formula, space group, system, experimental value, functional, calculated band gap [eV]
sodium copper fluoride (Na₂CuF₄), P2₁/c, -, -, HSE06, 4.99
Rb₂WO₈, P2₁/c, -, -, r2SCAN+rVV10, 2.84
scandium niobium oxide (ScNbO₄), C2/c, -, "ScNbO4 (P2/c): optical gap = 4.8 eV (from a fit with excitons, not a Tauc plot, at room temperature, by diffuse reflectance, on a powder)", r2SCAN, 3.80
1T-ZrSe₂, -, -, "optical gap = 1.2 eV (C6 (CdI2 type), 298 K)", G0W0 with spin-orbit coupling, 1.08
tantalum niobium vanadium oxide (TaNb₃V₄O₂₀), Pm, -, -, HSE06, 3.33
TeSe₂O₆, P2₁/c, -, -, HSE06, 2.76
cerium nickel boride (CeNiB₄), I4/mmm, -, -, r2SCAN, 0.00
Ge2Sb2Te4S, P-3m1, -, -, HSE06+D3, 0.23
strontium zirconium titanium oxide (Sr₄Zr₃TiO₁₂), P1̄, start: r²SCAN, -, GW (G0W0@r2SCAN), 4.71
Ni8Ir2Ge, C2/m, -, -, r2SCAN, 0.00
Ga4V2O9, C2/m, -, -, HSE06, 3.28
monoclinic WNiO₄, -, -, band gap = 2.97 eV (wolframite), HSE06, 4.09